First-principles data

| compound | space group | case | experiment | method | remark | result |
|---|---|---|---|---|---|---|
| Hf2Ti2Cu3 | P6/mmm | - | - | DFT (r2SCAN) | - | calculated band gap 0.0 eV |
| CuNi7CoCa3 | Cm, No. 8 | - | - | DFT (r2SCAN) | - | volume 15 Å³/atom |
| Ca2RuC4N4 | P-1, No. 2 | - | - | DFT (r2SCAN) | the magnetic order is undecided | largest atomic moment 0.09 μB; magnetisation 0.00 T; size of the spin polarisation at Fermi level 44 %; lead of parallel spins over the best other order 3 meV per magnetic atom |
| Cu2Mg3Ni2O8 | C2/m | - | - | DFT (r2SCAN) | - | volume 10 Å³/atom |
| KGe2Cl5 | I4/mcm, No. 140 | - | - | r2SCAN+rVV10 | - | energy of formation -1.3 eV/atom |
| VMoO5 | P4/n | double counting: following, kelvin: 600 | VMoO5 (P4/n): optical gap 0.9 eV (direct allowed extrapolation, lower of two edges, photoacoustic spectroscopy) | PBEsol+DMFT at 600 K, paramagnetic | - | paramagnet's gap by DMFT 0.7 eV; paramagnet's largest lasting local moment along one axis by DMFT 0.9 μB; largest instantaneous local moment along one axis by DMFT 1.61 μB |
| MgBe2As2 | P-3m1 | - | - | r2SCAN+rVV10 | - | density 4.05 g/cm³; energy above competing phases -73 meV/atom; cohesive energy 3.59 eV/atom |
| potassium orthovanadate (K3VO4) | Pnma, No. 62 | no spin | - | r2SCAN+U | - | density 2.77 g/cm³ |
| RbLaO2 | R-3m | - | - | hybrid DFT (HSE06) | - | calculated least direct gap 4.85 eV; density 5.39 g/cm³; energy above competing phases -96 meV/atom |
| lithium hypophosphite (LiH2PO2) | C2/m, No. 12 | - | - | rev-vdW-DF2 | - | net moment 0.0 μB/atom |
| MoMn2F7 | C2, No. 5 | - | - | DFT (r2SCAN) | - | volume 14 Å³/atom |
| FeCa2N2 | C2/m, No. 12 | - | - | DFT (r2SCAN) | - | shear modulus 45 GPa; Young's modulus 114 GPa |
| Ta2Hf2Co2O11 | P-1, No. 2 | - | - | DFT (PBE) | - | density 7.41 g/cm³; energy above competing phases 92 meV/atom; cohesive energy 6.83 eV/atom |
| indium niobate (InNbO4) | Pnc2, No. 30 | - | - | hybrid DFT (HSE06) | - | calculated least direct gap 4.93 eV |
| cubic perovskite CsHgF3 | Pm-3m | - | - | DFT (PBE) | - | energy of formation -2.0 eV/atom |
| Ba2SrI6 | P-62m | - | - | r2SCAN+rVV10 | - | volume 40 Å³/atom |
| TiHfPb2O6 | Pmm2, No. 25 | - | - | hybrid DFT (HSE06) | - | energy of formation -2.5 eV/atom |
| SnCrO4 | C2/m, No. 12 | - | - | r2SCAN+U | - | energy of formation -1.9 eV/atom |
| Lu3CsAs2Se2 | R-3m, No. 166 | - | - | r2SCAN+rVV10 | - | density 7.58 g/cm³; energy above competing phases 12 meV/atom; cohesive energy 5.09 eV/atom |
| BiSeCl | Pnma | - | - | r2SCAN+rVV10 | - | volume 28 Å³/atom |
| MoCeBa2O6 | I4/m, No. 87 | - | - | r2SCAN+U | - | calculated band gap 1.2 eV |
| vanadium dioxide (VO2) | Pnma, No. 62 | - | - | DFT (r2SCAN) | the magnetic order is undecided | largest atomic moment 0.88 μB; magnetisation 0.35 T; size of the spin polarisation at Fermi level 100 % |
| Os2La2I | P63/mmc, No. 194 | - | - | r2SCAN+rVV10 | - | density 9.09 g/cm³; energy above competing phases -42 meV/atom; cohesive energy 6.03 eV/atom; states at Fermi level 0.89 per eV per atom |
| Ni3Y2Ge3Si2 | C2, No. 5 | - | - | DFT (r2SCAN) | - | volume 16 Å³/atom |
| ZrOTe | R-3m, No. 166 | - | - | hybrid DFT (HSE06) | - | calculated least direct gap 0.84 eV |
| B1 potassium fluoride | - | - | band gap 10.9 eV | hybrid DFT (HSE06) | - | calculated band gap 8.3 eV |
| Zr2PdS4 | Pm, No. 6 | no spin | - | r2SCAN+rVV10 | - | density 4.78 g/cm³; cohesive energy 5.63 eV/atom |
| Si2O3ClF | R3m, No. 160 | - | - | r2SCAN+rVV10 | - | calculated excess of a free layer's least direct gap over its band gap 0.04 eV; depth of a free layer's highest filled level below the vacuum's 8.66 eV; step in the vacuum level across a free layer 0.54 eV; calculated excess of a free layer's band gap over the crystal's 0.56 eV; net moment of a free layer 0 μB per nm² |
| lithium calcium germanate (Li2CaGeO4) | Pc, No. 7 | - | - | DFT (r2SCAN) | - | density 3.23 g/cm³; cohesive energy 4.96 eV/atom |
| Tc3Nb3Cs2S6 | P-6, No. 174 | - | - | r2SCAN+rVV10 | - | bulk modulus 38 GPa |
| lithium hafnate (Li2HfO3) | C2/m, No. 12 | - | - | DFT (PBE) | - | volume 10 Å³/atom |
| CoRb2Cl6 | Fm-3m, No. 225 | - | - | r2SCAN+U | - | density 3.10 g/cm³; energy above competing phases 106 meV/atom; states at Fermi level 0.70 per eV per atom |